| Formula | Space group | Case | Method | Remark | Result | lab value |
|---|---|---|---|---|---|---|
| Cu2HfCa | P4/mmm, #123 | - | WC | - | volume 18.8 A^3/atom | - |
| ordered Ga0.75Al0.25N | R3m, #160 | - | GGA-PBEsol | without LO-TO splitting | highest-frequency Γ mode without LO–TO splitting 763 cm⁻¹ | - |
| BaRaCaTeO6 | F-43m | - | PBEsol+D3(BJ) | - | minimum optical phonon frequency ω_min at the Γ point (imaginary modes negative) 60.85 cm⁻¹; orientationally averaged electronic relative permittivity εr,∞ 4.080; mean long-wavelength refractive index 2.020; Δn (ne − no) 0.000 | - |
| kesterite SnZnAg2S4 | - | - | r²SCAN | - | volume 23.0 A^3/atom | - |
| Ag5W | R32, #155 | - | HSE | doubtful: the cells may be in different spin or electronic states, so their differences needn't come from the stated change | electronic density of states near the Fermi level (within about 0.2 eV) 0.701 states/eV per atom | - |
| Al3BNP3 | Cm, #8 | - | GGA-PBEsol | - | ΔHf -0.42 eV per atom | - |
| WTa2CB2 | Amm2, #38 | - | r²SCAN | - | mass density 13.49 g/cc; average distance from each atom to its closest neighbor 2.268 Å; a 3.005 Å; length of lattice vector b 2.818 Å; cell length c 16.84 Å; mean distance d_avg of the 6 nearest atoms from the B site 2.352 Å | - |
| Ni2Mo | Cmcm, #63 | - | MACE-MPA-0 (machine-learned potential) | without LO-TO splitting | highest-frequency Γ mode without LO–TO splitting 237 cm⁻¹ | - |
| AgSc3Mg2 | P4/mmm, #123 | - | PET-OMat-S (machine-learned potential) | - | minimum optical phonon frequency ω_min at the Γ point (imaginary modes negative) 86.37 cm⁻¹ | - |
| PbLi2GeCl6 | R3, #146 | - | HSE | - | volume 25.7 A^3/atom | - |
| AuAlS2 | P2/c | +2.25% uniaxial strain along [001] | PET-OMat-S+D3(BJ) (machine-learned potential) | - | volume 18.7 A^3/atom | - |
| NiTaGe2 | P4/mmm, #123 | - | GGA-PBEsol | - | electronic density of states near the Fermi level (within about 0.2 eV) 1.055 states/eV per atom; mean Fermi velocity ⟨vF⟩ 3.033 10⁵ m/s; direction-averaged ωp 5.283 eV; free-carrier plasma energy in the ab plane 5.965 eV; c-axis Drude plasma frequency 3.546 eV; direction-averaged resistivity scaling figure of merit (ρ0λ) 8.116 10⁻¹⁶ Ω m² | - |
| InAl2NP2 | Imm2 | -1.5% biaxial strain in the (001) plane | r²SCAN | - | volume 18.0 A^3/atom | - |
| Ge8SiC | Imm2, #44 | -3.6% biaxial strain in the (001) plane, other dimensions held | r²SCAN | without LO-TO splitting | highest-frequency Γ mode without LO–TO splitting 552 cm⁻¹ | - |
| ZrRb2Cl6 | R-3, #148 | - | rVV10 | - | calculated bandgap 3.40 eV | - |
| NbYO4 | I41/amd, #141 | - | SOGGA | - | orientationally averaged electronic relative permittivity εr,∞ 4.078; mean long-wavelength refractive index 2.019; Δn (ne − no) 0.162 | - |
| MgHg2Te3 | Imm2 | at 4 GPa | mBJ | - | calculated bandgap 1.19 eV | - |
| Y2LuLaO6 | Pm, #6 | -1% uniaxial strain along [100] | r²SCAN | - | strain-induced change in total energy 0.540 meV atom⁻¹; axial stress under uniaxial loading (tensile positive) -1.228 GPa | - |
| A15-type V3Ge | - | -1% uniaxial strain along [001] | PET-OMAD-S (machine-learned potential) | - | volume 12.9 A^3/atom | unstrained V3Ge (Pm-3n): volume = 13.61 Å³/atom (diffraction) |
| NbTa4VC6 | P-3m1, #164 | - | MS-PBEl | - | volume 10.8 A^3/atom | - |
| ScMg4Sr | F-43m, #216 | - | AM05 | - | electronic density of states near the Fermi level (within about 0.2 eV) 0.885 states/eV per atom | - |
| ordered AgBr0.5Cl0.5 | Cmmm, #65 | - | GGA-PBEsol | doubtful | orientationally averaged electronic relative permittivity εr,∞ 4.325; mean long-wavelength refractive index 2.080 | - |
| Cu2CaSiS4 | I-42m, #121 | +1.6% uniaxial strain along [100], other dimensions held | r²SCAN | - | calculated smallest direct gap 2.331 eV | - |
| ZnMgCd4Se5Te | Cm, #8 | -3% biaxial strain in the (001) plane, other dimensions held | HSE | - | minimum optical phonon frequency ω_min at the Γ point (imaginary modes negative) 29.38 cm⁻¹ | - |